intermetallic YCu (Cmcm, no. 63) by PET-OMat-S (machine-learned potential) => G_VRH 14.30 GPa, polycrystalline Young's modulus (Hill) 39.93 GPa, Poisson's ratio (Voigt–Reuss–Hill average) 0.396, polycrystalline longitudinal elastic wave velocity vl 3.753 km s⁻¹, isotropic aggregate VS 1.558 km s⁻¹, θD^el 188.8 K [experimental value: YCu (Pm-3m): Poisson's ratio 0.3 (from measured elastic constants); YCu (Pnma): Debye temperature 260 K (calorimetric, calorimetry 2-80 K)]
ZnPb₃O₄ (zinc lead oxide) (Amm2, no. 38) by hybrid DFT (HSE06) => calculated minimum vertical band gap 1.422 eV, median energy of optical transitions 6.022 eV
La₆UO₁₂ (lanthanum uranium oxide) (R3̄, no. 148), (0001)-plane biaxial strain: +1.5%, cell clamped out of plane by PET-MAD-S 1.6+D3(BJ) (machine-learned potential) => strain-induced change in total energy 6.270 meV/atom, direction-averaged in-plane stress σip (positive for tension) 3.939 GPa
C₁₀H₈N₂S₂ (P2₁/c, no. 14) by HSE06+D3 (remark: doubtful) => electron band mass 1.79 mₑ
Ge (P4₃2₁2, no. 96), (001) in-plane biaxial strain of +1% by r2SCANh => calculated minimum vertical band gap 1.042 eV
TaTiNbW4Cr (R-3m), R-3m order with 0% unlike pairs by HSE12s => electronic DOS in a window of about ±0.4 eV centered on the Fermi energy 0.673 states/eV per atom
Pb₂Cr₃As₂O₂ (I4̄m2, no. 119), (001) in-plane biaxial strain of -2% by hybrid DFT (HSE06) (remark: doubtful) => calculated VBM–CBM gap 0.00 eV
AuF (gold fluoride), two-dimensional (2D) nanosheet, with the lattice vectors of TlF by DFT (r2SCAN) => ionization potential 7.27 eV
intermetallic Ir₂Pt (P3̄m1, no. 164) by DFT-LDA => electronic DOS in a window of about ±0.2 eV centered on the Fermi energy 1.146 states/eV per atom, mean Fermi speed 4.850 10⁵ m/s, G_VRH 174.5 GPa, polycrystalline Young's modulus (Hill) 452.4 GPa, elastic tensor component C11 633.4 GPa, elastic tensor component C12 258.3 GPa
WMo₂S₂Te₄ (P3m1, no. 156), +2% uniaxial strain parallel to [112̄0] by r2SCAN+D3(BJ) => mean ε_trans -0.381 %
PbCdTeSe (P4/mmm, no. 123) by DFT (PBEsol) => electronic DOS in a window of about ±0.2 eV centered on the Fermi energy 0.171 states/eV per atom, mean Fermi speed 6.598 10⁵ m/s
Ni₅CuSb₂ (nickel copper antimonide) (R3m, no. 160), ordered R3m structure with 25% unlike-atom pairs by DFT (r2SCAN) => volume per atom 13.6 Å3/atom
LaMo2SiGeC (P4mm) by HISS => volume per atom 16.3 Å3/atom
Ba₃Bi₂P₄ (barium bismuth phosphide) (C2/c, no. 15), with the lattice vectors of Ba₃In₂P₄ by DFT (r2SCAN) => calculated VBM–CBM gap 0.00 eV
Li₂MnSiSe₄ (I4̄2m, no. 121) by PBEsol+SOC => calculated VBM–CBM gap 1.21 eV
In₃Ga₂AlP₆ (indium gallium aluminum phosphide) (Pm, no. 6) by PET-OMat-S (machine-learned potential) => volume per atom 23.5 Å3/atom
CuZr (Pm-3m) by DFT (PBEsol) => calculated VBM–CBM gap 0.00 eV
CuCd₂GaS₄ (copper cadmium gallium sulfide) (I4̄2m, no. 121), -1.5% strain along [001], no Poisson relaxation by PBEsol0 => calculated minimum vertical band gap 2.532 eV
InAl₅N₆ (indium aluminum nitride) (P3m1, no. 156) by HSE06@PBE => calculated VBM–CBM gap 2.62 eV
intermetallic PtMg₇ (Fm3̄m, no. 225) by SevenNet-l3i5 (machine-learned potential) => E_form -0.16 eV per atom
intermetallic Zr₅Ru₄Co (P4/mmm, no. 123), P = 9 GPa by DFT (PBEsol) => volume per atom 15.9 Å3/atom
NiSeTe (P2₁3, no. 198), P = 2.5 GPa by DFT (r2SCAN) => cell length a 6.104 angstrom, volumetric mass density 7.747 g/cm3, relative volume variation -2.913 % [experimental value: NiSeTe (kitkaite, P-3m1) at ambient pressure: density 7.19 g/cm³ (calculated from cell)]
intermetallic MnPd₃Ni₁₂ (P4/mmm, no. 123) by hybrid DFT (HSE06) => net spin moment 0.93 μB per atom
SiGe₄ (R3̄m, no. 166), (112̄0) in-plane biaxial strain of +2% by DFT (r2SCAN) => volume per atom 22.9 Å3/atom
LiLa₂O₃H (Immm, no. 71), shear strain of +1.5% between the [100] and [010] directions by PET-OMat-S (machine-learned potential) => strain-induced change in total energy 0.426 meV/atom, stress in shear 0.751 GPa
Ba₂Pt₆Si (barium platinum silicide) (C2/m, no. 12) by DFT (r2SCAN) => E_form -0.65 eV per atom
C₈H₂₀AuF₆N₄P (C2/m, no. 12), P = 4 GPa by HSE06+D3 (remark: doubtful) => directional harmonic mean hole mass ⟨1/mh*⟩⁻¹ 2.601 mₑ
cubic perovskite TlMnCl3 (Pm-3m) by DFT-LDA (remark: doubtful: the result may have an error that comes from the set-up or the analysis) => maximum spin magnetic moment on a single atom 4.172 μB [experimental value: TlMnCl3 (phase not stated): ordered moment 4.7 μB (for Mn, 77 K)]
Ag2InGaO4 (P-3m1) by DFT (PBEsol) => E_form -1.17 eV per atom
Ag₂CoSnS₄ (silver cobalt tin sulfide) (I4̄2m, no. 121) by DFT (r2SCAN) => net spin moment 0.38 μB per atom
Nb6Cr7 (R-3m) by SevenNet-0 (machine-learned potential) => volume per atom 14.9 Å3/atom
CoPdGeSi₃ (R3m, no. 160) by rVV10 => electronic DOS in a window of about ±0.2 eV centered on the Fermi energy 0.257 states/eV per atom